Calculated properties

Calculations on Li2In3Sn2Pb (Pmmm) (-0.75% biaxial strain in the (001) plane) with PET-MAD-S 1.6 (machine-learned potential) yield a cell volume per atom of 24.1 Å^3/atom. With PET-OMat-S (machine-learned potential), we obtain for MoPtSe4 (P2/m) (remark: not the ground state; doubtful: it includes the strain energy of another functional's geometry) an E_f of -0.25 eV per atom. With DFT-PBEsol, we obtain for Cr2VWMn4 (R-3m) (+2.25% biaxial strain in the (0001) plane) a strain perpendicular to the (0001) plane of -2.131 %. Calculations on In5GaAs6 (Cm) (+3.6% biaxial strain in the (001) plane, other dimensions held) with MACE-MPA-0 (machine-learned potential) yield an energy difference ΔE with respect to the unstrained lattice of 26.84 meV/atom and an average in-plane normal stress (+ tensile, − compressive) of 3.832 GPa. With SevenNet-0 (machine-learned potential), we obtain for Ag6InSn (P4/mmm) (-1% uniaxial strain along [001]) a cell volume per atom of 19.3 Å^3/atom. Calculations on CdBe₂Ge₂ (P4/nmm) with DFT-r2SCAN yield a ρ_calc of 5.870 g/cm³, an average nearest-neighbour interatomic distance of 2.472 Å, a lattice constant a of 3.909 Å, a lattice parameter c of 10.21 Å and a mean distance between the cadmium site and the 16 closest atoms of 3.103 Å. Calculations on AgCuSn (I4/mmm) with DFT-PBE yield a DOS near EF (about ±0.2 eV) of 0.319 states/eV per atom. Calculations on cubic strontium titanate (Pm3̄m) (uniaxial strain ε = -3% along [111]) with DFT-HSE06 yield a theoretical Eg^dir of 3.442 eV. Experiment gives unstrained SrTiO3 (Pm-3m) a smallest direct gap of 3.85 eV (spectroscopic ellipsometry at room temperature). Calculations on Na₂NiInF₇ (Imma) with PBE+U yield a magnetic moment per atom of 0.00 μB/atom. Experiment gives Na2NiInF7 (Imma) a saturation moment per atom of 0.00245 μB (spontaneous moment, extrapolated to 0 K, magnetisation). With DFT-PBEsol, we obtain for Ge₂Sb₂Te₅ (GST) (Cm) (biaxially strained by +1% in the (001) plane) an average in-plane normal stress (+ tensile, − compressive) of 1.005 GPa. Calculations on TiAl₃N₄ (Pm) with DFT-PBEsol yield an E_f of -1.38 eV per atom. Calculations on T2-V₅B₂Si (biaxially strained by +1.6% in the (100) plane) with PET-OMat-S (machine-learned potential) yield an energy difference ΔE with respect to the unstrained lattice of 8.506 meV/atom and an average in-plane normal stress (+ tensile, − compressive) of 7.389 GPa.